Q: What does GGA-PBEsol give for Fe3Sn2 (space group R-3m, #166) (+2% uniaxial strain along [0001])?
A: The total magnetic moment per atom is 1.20 Bohr magnetons per atom.
In experiments on unstrained Fe3Sn2 (R-3m), the net moment is 1.18 μB/atom (roughly, at 5 K).